{"compound": "HfZr2S2TeSe3", "space_group": "Cm, No. 8", "method": "rVV10", "ΔE_mix vs. Cm HfZr2S2Se4 and Cm HfZr2S2Te4 [meV atom⁻¹]": 3.621}
{"compound": "SrI2", "space_group": "Pbca, No. 61", "system": "point defect Te_I (3-fold site), 1-in-16 replacement", "method": "GAM", "total spin magnetic moment of the cell [μB]": 1}
{"compound": "BaMg3", "space_group": "P63/mmc", "system": "(0001) surface, 8.0 Å film", "method": "optPBE-vdW", "remark": "doubtful: it includes the strain energy of another functional's geometry", "γ_surf [J/m²]": 0.52}
{"compound": "LaV6Sn6", "space_group": "P6/mmm, No. 191", "method": "HSE06", "remark": "doubtful: it includes the strain energy of another functional's geometry", "enthalpy of formation [eV atom⁻¹]": -0.28}
{"compound": "ordered HfS1.6Se0.4", "space_group": "P3m1, No. 156", "method": "HSE06+D3(BJ)", "calculated largest spacing between adjacent energy levels near the Fermi level [eV]": 1.348, "calculated HOMO-LUMO gap [eV]": 1.348, "measured": "HfS1.6Se0.4 (alloy, P-3m1): band gap = 1.73 eV (300 K, optical absorption edge)"}
{"compound": "W4Ru6NiPt", "space_group": "P1, No. 1", "method": "HSE06", "calculated band gap [eV]": 0.00}
{"compound": "ordered AlAs0.8P0.2", "space_group": "I-4, No. 82", "method": "LDA", "calculated band gap [eV]": 1.36}
{"compound": "La2Au3AgSi4", "space_group": "P-4m2", "system": "neutral O interstitial, 30-atom cell", "method": "r2SCAN+rVV10", "electronic density of states near the Fermi level (within about 0.4 eV) [states/eV per atom]": 0.305}
{"compound": "Rb2B2Se7", "space_group": "P-1, No. 2", "method": "HSE06", "unit-cell parameter a [angstrom]": 7.469, "b [angstrom]": 8.961, "c-axis lattice parameter [angstrom]": 11.43}
{"compound": "RbKScSbTe4", "space_group": "P2/m, No. 10", "method": "HSE06", "calculated band gap [eV]": 1.66}
{"compound": "HfTiGe", "space_group": "P-62m, No. 189", "method": "r2SCAN+SOC", "electronic density of states near the Fermi level (within about 0.2 eV) [states/eV per atom]": 0.490}
{"compound": "WMo3S3Se5", "space_group": "P1, No. 1", "method": "vdW-DF-cx", "calculated largest spacing between adjacent energy levels near the Fermi level [eV]": 0.970, "calculated HOMO-LUMO gap [eV]": 0.970}
{"compound": "CaIrO4", "space_group": "P21/c, No. 14", "system": "(010) surface plane, thickness t = 10.3 Å", "method": "PBEsol", "remark": "doubtful: the cell isn't fully relaxed", "work function [eV]": 5.05}
{"compound": "HfUN2", "space_group": "P4/mmm", "method": "MACE-MPA-0 (machine-learned potential)", "θD from the mean sound velocity [K]": 370.7}
{"compound": "SrNi2Ge2", "space_group": "I4/mmm, No. 139", "method": "r2SCAN+rVV10", "enthalpy of formation [eV atom⁻¹]": -0.53}
{"compound": "RhBi4", "space_group": "C2/m, No. 12", "method": "HSE06", "electronic density of states near the Fermi level (within about 0.4 eV) [states/eV per atom]": 0.467}
{"compound": "TlCdAsBr6", "space_group": "P312, No. 149", "method": "LDA", "remark": "doubtful: it includes the strain energy of another functional's geometry", "enthalpy of formation [eV atom⁻¹]": -0.94}
{"compound": "CdTe", "space_group": "Pmmn, No. 59", "system": "(100) surface plane, thickness t = 11.5 Å", "method": "HSEsol+SOC", "calculated lowest direct bandgap [eV]": 1.880, "measured": "bulk CdTe (zinc blende, F-43m): band gap = 1.5 eV"}
{"compound": "CdZn2STe2", "space_group": "I-4m2", "system": "neutral Zn interstitial, 30-atom cell", "method": "GW (G0W0@r2SCAN)", "calculated largest spacing between adjacent energy levels near the Fermi level [eV]": 1.833, "calculated HOMO-LUMO gap [eV]": 1.833}
{"compound": "SbAlTe3", "space_group": "P21/m", "system": "(010) surface, 8.1 Å film", "method": "r2SCAN", "E_vac − E_CBM [eV]": 4.08}
{"compound": "In5Se8", "space_group": "I-4m2, No. 119", "system": "neutral point defect In_Se (3-fold site), 26-atom supercell, Se-rich conditions", "method": "r2SCAN+SOC", "remark": "doubtful: it includes the strain energy of another functional's geometry", "defect formation energy [eV]": 0.95}
{"compound": "MgYAu2", "space_group": "P4/mmm, No. 123", "system": "neutral point defect Va_Au, cell size N_atoms = 32", "method": "HSE12", "electronic density of states near the Fermi level (within about 0.4 eV) [states/eV per atom]": 0.354}
{"compound": "ordered Mg0.6Hg0.4Se", "space_group": "I-4m2, No. 119", "system": "(100) surface plane, thickness t = 4.3 Å", "method": "r2SCAN", "γ_surf [J/m²]": 0.32}
{"compound": "AuCu2Zn", "system": "thin (100)-oriented layer, t ≈ 8 Å, outermost Au atoms replaced with Hg", "method": "HSE06", "calculated band gap [eV]": 0.00}
{"compound": "Pd4Pt2AlIn", "space_group": "I4/mmm, No. 139", "method": "SCAN+rVV10", "electronic density of states near the Fermi level (within about 0.4 eV) [states/eV per atom]": 0.705, "ΔE_mix vs. Fm-3m Pd6AlIn and Fm-3m Pt6AlIn [meV atom⁻¹]": -2.773}
{"compound": "Cr5Al", "space_group": "P4/mmm, No. 123", "system": "(101) surface plane, thickness t = 5.5 Å", "method": "r2SCAN", "remark": "doubtful", "magnetic moment per atom [μ_B/atom]": 0.68}
{"compound": "Y5InTe4", "system": "thin (001)-oriented layer, thickness t ≈ 9 Å (ordered-cell indices), Al substitution at the outermost In sites", "method": "BEEF-vdW", "work function [eV]": 3.41}
{"compound": "ordered Ge0.25Si0.75", "space_group": "Cmcm, No. 63", "system": "with +2.4% equibiaxial strain applied parallel to (010)", "method": "HSE06", "calculated largest spacing between adjacent energy levels near the Fermi level [eV]": 0.733, "calculated HOMO-LUMO gap [eV]": 0.733}
{"compound": "CaPdZnGa", "space_group": "R3m, No. 160", "system": "(11-20) surface plane, thickness t = 6.5 Å", "method": "HSE06", "calculated band gap [eV]": 0.00}
{"compound": "K2MgSnTe4", "space_group": "I-42m, No. 121", "method": "HSE06", "calculated largest spacing between adjacent energy levels near the Fermi level [eV]": 1.811, "calculated HOMO-LUMO gap [eV]": 1.811}
{"compound": "KNiAu3C6N6", "space_group": "P312", "system": "neutral N-on-C antisite, 34-atom cell, from the pure elements", "method": "r2SCAN+rVV10", "remark": "doubtful: it includes the strain energy of another functional's geometry", "defect formation energy [eV]": 0.82}
{"compound": "NaCoF3", "space_group": "Pnma, No. 62", "system": "(100) surface plane, thickness t = 11.2 Å", "method": "HSE06", "remark": "not the ground state", "mean distance to the closest neighbouring atom [angstrom]": 2.045, "film thickness t from the outermost nuclear positions [angstrom]": 10.40, "shortest interatomic distance [angstrom]": 1.911}